Simulation summary

compound & symmetry & case & observed & method & atomic volume [Å^3/atom] \\
\hline
A-type yttrium sesquioxide & - & - & Y2O3 (Ia-3): volume 14.87 Å³/atom (diffraction) & DFT-PBE & 14 \\
TiAg₂Cs₂S₄ & P4₂/mcm & - & volume 27.35 Å³/atom (153 K, diffraction) & DFT-PBEsol & 27 \\
In4PAs3 & P-4m2 & - & - & PET-MAD-S 1.6 (machine-learned potential) & 28 \\
SiC₃O₈ & C2 & - & - & SevenNet-l3i5 (machine-learned potential) & 9 \\
Sr₃Si₂Sb₄ & C2/c & - & - & SevenNet-l3i5 (machine-learned potential) & 33 \\
δ-YH2 & Fm-3m & - & volume 11.71 Å³/atom (diffraction) & DFT (r2SCAN) & 12 \\
Pb₂LuAsO₆ & P4/mmm & - & - & DFT-PBEsol & 13 \\
BaFe2ZrO6 & R3 & - & - & SevenNet-0 (machine-learned potential) & 13 \\
Sb3InO4Te2 & Amm2 & at 8 GPa & - & DFT-PBEsol & 16 \\
ordered Zn₀.₂₅Cd₀.₇₅O & P4̄3m & uniaxial strain ε = +2.25% along [001] & - & PW91 & 16 \\
AlIn₂Sb₃ & Imm2 & - & - & PET-MAD-S 1.6 (machine-learned potential) & 33 \\
CrMoB₈ & C2/m & uniaxial strain ε = -1.6% along [010] & - & DFT-PBEsol & 8 \\
Sn₂ZnO₃ & P4/nmm & - & - & rev-vdW-DF2 & 17 \\
sodium yttrium tetrafluoride & R3̄m & - & - & DFT-PBE & 14 \\
Si7C4Ge3 & R3m & at 1.5 GPa & - & DFT (LDA) & 13 \\
AlInPSb & Pmm2 & uniaxial strain ε = +0.75% along [100] & - & DFT-PBEsol & 27 \\
GaIn₅P₆ & P3m1 & - & - & DFT-PBEsol & 25 \\
corundum-type diindium trioxide & R3̄c & - & volume 12.61 Å³/atom (diffraction) & DFT-PBEsol & 13 \\
MnCs₃Br₅ & I4/mcm & - & volume 39.83 Å³/atom (diffraction) & SevenNet-0 (machine-learned potential) & 43 \\
GaInPSb & P3m1 & -2.4% (0001) biaxial strain & - & PBE+D3(BJ) & 26 \\
ordered Al₀.₇₅Ga₀.₂₅Sb & P4̄3m & -2% (001) biaxial strain & - & DFT-PBEsol & 28 \\
Zn₃Cd₃Mg₂O₈ & P3m1 & - & - & SevenNet-0 (machine-learned potential) & 14 \\
rock salt strontium monoselenide & Fm3̄m & - & volume 30.23 Å³/atom (diffraction) & DFT-PBEsol & 30 \\
LiSbSe₂ & Pmmm & - & - & DFT (r2SCAN) & 23 \\